DFT results

We ran rev-vdW-DF2 on Si5C4Ge (Imm2, #44) (-3% axial strain along [010] at fixed cross-section) and found that its near-Fermi-level density of states (DOS, window half-width ≈ 0.2 eV) is 0.069 states/eV per atom.
We ran SevenNet-0 (machine-learned potential) on SnSi3 (R3m, #160) ((0001) in-plane biaxial strain of +4.5%, no out-of-plane cell relaxation) and found that its E(ε) − E(0) is 40.17 meV/atom and its mean in-plane stress (negative in compression) is 5.395 GPa.
When NiSi (Pmmn) (+2.4% uniaxial strain along [010]) is calculated with DFT-r2SCAN (remark: without LO-TO splitting), the top zone-centre optical mode is 418 cm-1. Experimentally, NiSi (Pnma) has a highest zone-centre phonon of 398 cm⁻¹ (film, Raman scattering at room temperature).
We ran DFT-PBEsol on cubic Na3SbSe4 ((001) biaxial strain, ε = +1%) and found that its E(ε) − E(0) is 0.600 meV/atom and its mean in-plane stress (negative in compression) is 0.380 GPa.